Computed values

Calculations on CaBeF₄ (space group I4₁/amd, No. 141) with r²SCAN+rVV10 yield a cell volume per atom of 11.8 Å³ per atom. Calculations on LiMnPO₄ (space group Cmcm, No. 63) with r²SCAN+U yield a cell volume per atom of 10.4 Å³ per atom. As measured, LiMnPO4 (Pnma) has a volume of 10.81 Å³/atom (diffraction). Calculations on Cs₆Cu₄O₉ (space group Cm, No. 8) with r2SCAN yield a cell volume per atom of 24.7 Å³ per atom. With r2SCAN, we obtain for EuGa₂H₈ (space group P1̄, No. 2) a cell volume per atom of 11.3 Å³ per atom. With r2SCAN, we obtain for LaZrSbO₆ (space group P312, No. 149) a cell volume per atom of 14.5 Å³ per atom. With r²SCAN+U, we obtain for CaCoTc₂O₆ (space group Pmc2₁, No. 26) a cell volume per atom of 11.0 Å³ per atom. With r²SCAN+rVV10, we obtain for ordered InSb₀.₇₅P₀.₂₅ (space group Pmm2, No. 25) a cell volume per atom of 32.1 Å³ per atom. Calculations on NpPtB2 (space group R-3m) with PBE yield a cell volume per atom of 16.1 Å³ per atom. With HSE06, we obtain for FeOF (space group P31m, No. 157) a cell volume per atom of 10.9 Å³ per atom. With PBE, we obtain for Cr2C (space group Pnnm) a cell volume per atom of 9.8 Å³ per atom. With r2SCAN, we obtain for NaAlB₂O₅ (space group Cc, No. 9) a cell volume per atom of 12.5 Å³ per atom. With r²SCAN+rVV10, we obtain for NbSiBr₈ (space group C2/m, No. 12) a cell volume per atom of 34.1 Å³ per atom. With r2SCAN, we obtain for YThW2N6 (space group R32) a cell volume per atom of 12.2 Å³ per atom. With r2SCAN, we obtain for Eu₂AlH₆Cl (space group P3̄m1, No. 164) a cell volume per atom of 14.3 Å³ per atom. Calculations on CaFe2P4 (space group I4/mmm) with r2SCAN yield a cell volume per atom of 16.2 Å³ per atom. Calculations on Pb₂CdBr₆ (space group P3̄, No. 147) with optB86b-vdW yield a cell volume per atom of 32.0 Å³ per atom. Calculations on Y₂UO₅ (space group R3̄m, No. 166) with r2SCAN yield a cell volume per atom of 13.6 Å³ per atom. With r²SCAN+rVV10, we obtain for Cu3ZnS8 (space group R-3) a cell volume per atom of 16.3 Å³ per atom. With r2SCAN, we obtain for RhPd (space group P63/mmc) (no spin) a cell volume per atom of 14.3 Å³ per atom. Calculations on Li₂Si₂O₅ (space group C222₁, No. 20) with r2SCAN yield a cell volume per atom of 10.7 Å³ per atom. When Li2Si2O5 (Ccc2) is measured, the volume is 11.23 Å³/atom (293 K, diffraction). With r²SCAN+U, we obtain for Cr₃V₂O₁₀ (space group P4₂/mnm, No. 136) a cell volume per atom of 9.7 Å³ per atom. Calculations on TbNi₂BeSi (space group I4mm, No. 107) with PBE yield a cell volume per atom of 14.3 Å³ per atom. With r2SCAN, we obtain for Fe3RhN4 (space group I-42m) a cell volume per atom of 9.8 Å³ per atom. Calculations on Ba₃SiO (space group Pm3̄m, No. 221) with r²SCAN+rVV10 yield a cell volume per atom of 30.4 Å³ per atom. With r2SCAN, we obtain for CsAgSiAs₂ (space group Cccm, No. 66) a cell volume per atom of 29.6 Å³ per atom. With r2SCAN, we obtain for TaW₃C (space group P4/nmm, No. 129) (without spin polarization) a cell volume per atom of 14.1 Å³ per atom. Calculations on Li₁₀Co₅I₂₄ (space group P1̄, No. 2) with r²SCAN+rVV10 yield a cell volume per atom of 29.6 Å³ per atom. Calculations on RaMn₂ReO₆ (space group P1, No. 1) with r2SCAN yield a cell volume per atom of 15.4 Å³ per atom. Calculations on Ca₃MoAs₃ (space group R3̄, No. 148) with r2SCAN yield a cell volume per atom of 27.5 Å³ per atom. Calculations on LiOH·2H₂O (space group P4mm, No. 99) with r²SCAN+rVV10 yield a cell volume per atom of 8.1 Å³ per atom. Calculations on BaMn₂Sn₂ (space group I4/mmm, No. 139) with r²SCAN+rVV10 yield a cell volume per atom of 26.1 Å³ per atom. With r2SCAN, we obtain for BiTaO₄ (space group C2/c, No. 15) a cell volume per atom of 13.2 Å³ per atom. Experimentally, BiTaO4 (Pnna) has a volume of 13.72 Å³/atom (diffraction).